Simulation summary

At the r²SCAN level, ThCr2Si2-type TlCo2S2 shows a highest magnetic moment on any atom of 2.17 μB, a saturation magnetization of 0.00 T, a magnitude of the spin polarization at the Fermi level of 0.0 % and a FM stabilisation energy against the most favourable competing order of -8 meV per magnetic atom. In the lab, it shows an ordered moment of 0.82 μB (for Co, saturated moment per Co) and a net moment of 0.328 μB/atom (from the saturation magnetisation).

At the r2SCAN+U level, Ba8Co8O23 (space group Cm) shows a volume of 13.4 Å³/atom.

At the HSE level, CsY(CN2)2 (space group R-3m) shows a calculated smallest direct band-gap energy E_g,dir of 4.32 eV.

At the GGA-PBE level, ScNi2Si2 (space group I4/mmm) shows a volume of 14.0 Å³/atom.

According to r²SCAN, Ni6IrCu (space group I41/amd) has a highest magnetic moment on any atom of 0.75 μB, a saturation magnetization of 0.60 T, a magnitude of the spin polarization at the Fermi level of 62 % and a FM stabilisation energy against the most favourable competing order of 31 meV per magnetic atom.

At the GGA-PBE level, Ni2PSe (space group P-6m2) shows a mass per unit volume of 6.68 g cm⁻³, an atomisation energy per atom of 4.19 eV/atom and a total density of states (TDOS) at E_F of 0.64 per eV per atom.

At the r2SCAN+U level, Cs2Mn3F12 (space group Cm) shows a volume of 19.1 Å³/atom.

According to GGA-PBE, CrTi2O6 (space group P42/mnm) has a volume of 10.3 Å³/atom.